{"compound": "Al2GeN4Zn", "space_group": "No. 121", "method": "HSE06", "theoretical VBM–CBM gap [eV]": 4.24}
{"compound": "SnSi4", "space_group": "C2/m", "method": "HSE06", "theoretical VBM–CBM gap [eV]": 0.66}
{"compound": "B19′ NiTi", "expt.": "band gap 0 eV (martensite, metallic, no gap)", "method": "PBEsol+DMFT", "theoretical VBM–CBM gap [eV]": 0.00}
{"compound": "AuBS2", "space_group": "P21", "system": "on the lattice of AgBS2", "method": "GW (G0W0 from HSE06)", "theoretical VBM–CBM gap [eV]": 1.77}
{"compound": "BiRhSe", "space_group": "No. 198", "method": "TASK", "theoretical VBM–CBM gap [eV]": 0.52}
{"compound": "CuMnZn6", "space_group": "No. 123", "method": "HISS", "theoretical VBM–CBM gap [eV]": 0.00}
{"compound": "BrCl4IRb2Se", "space_group": "No. 107", "system": "+2.4% isotropic strain within the (110) plane", "method": "r2SCAN", "theoretical VBM–CBM gap [eV]": 2.02}
{"compound": "AsInSeZn", "space_group": "No. 160", "system": "+0.5% isotropic strain within the (0001) plane", "method": "ωB97X", "remark": "doubtful: the run may have ended in a false, metastable or unconverged electronic or spin state", "theoretical VBM–CBM gap [eV]": 5.08}
{"compound": "TiS", "space_group": "P-6m2", "system": "+0.75% shear strain between [1-100] and [0001]", "method": "HSE06", "theoretical VBM–CBM gap [eV]": 0.00}
{"compound": "VPd2Zn", "space_group": "P4/mmm", "system": "on the lattice of VNi2Zn", "method": "HSE06", "theoretical VBM–CBM gap [eV]": 0.00}
{"compound": "KRbSe", "space_group": "No. 131", "method": "evGW0@PBEsol", "theoretical VBM–CBM gap [eV]": 3.52}
{"compound": "AsBi3Nb3Ta", "space_group": "No. 25", "system": "-2.4% uniaxial strain parallel to [010]", "method": "r²SCAN+SOC", "theoretical VBM–CBM gap [eV]": 0.00}
{"compound": "La2NiO6V", "space_group": "No. 148", "method": "HSE06", "remark": "not the ground state; doubtful", "theoretical VBM–CBM gap [eV]": 2.76}
{"compound": "BiCs2F5O", "space_group": "No. 107", "method": "GW (G0W0 from r²SCAN)", "theoretical VBM–CBM gap [eV]": 5.20}
{"compound": "CdMg2O6Zn3", "space_group": "No. 156", "system": "-0.8% isotropic strain within the (10-10) plane", "method": "MS1", "theoretical VBM–CBM gap [eV]": 1.68}
{"compound": "strontium dialuminate", "space_group": "No. 15", "system": "-1% uniaxial strain parallel to [010]", "expt.": "SrAl4O7 (C2/c): optical gap 5.11 eV (powder, doped with 15% Dy3+, combustion synthesis, UV absorption)", "method": "HSE06", "theoretical VBM–CBM gap [eV]": 5.61}
{"compound": "ordered Hf0.75Zr0.25", "space_group": "No. 187", "method": "HISS+SOC", "theoretical VBM–CBM gap [eV]": 0.00}
{"compound": "Se5TeTi3", "space_group": "No. 157", "method": "LDA", "theoretical VBM–CBM gap [eV]": 0.00}
{"compound": "scandium(III) phosphate", "space_group": "No. 65", "system": "constrained to the ScSbO4 lattice", "expt.": "unstrained ScPO4 (I41/amd): optical gap 7.5 eV (powder, exciton peak in VUV luminescence excitation spectrum)", "method": "GW (G0W0 from r²SCAN)", "theoretical VBM–CBM gap [eV]": 1.87}
{"compound": "AgAsCa", "space_group": "No. 186", "system": "constrained to the CaAgSb lattice", "method": "LDA", "theoretical VBM–CBM gap [eV]": 0.15}
{"compound": "GeSe2Si3Te2Zr4", "space_group": "No. 42", "method": "HSE06", "theoretical VBM–CBM gap [eV]": 0.00}
{"compound": "NbMoCu6", "space_group": "P4/mmm", "method": "HSE06", "theoretical VBM–CBM gap [eV]": 0.00}
{"compound": "AgF6V", "space_group": "No. 12", "system": "+2% uniaxial strain parallel to [010]", "method": "r2SCAN", "theoretical VBM–CBM gap [eV]": 1.21}
{"compound": "SrSc2O4", "space_group": "Ama2", "system": "-0.5% biaxial strain in the (010) plane", "method": "HSE06", "theoretical VBM–CBM gap [eV]": 4.92}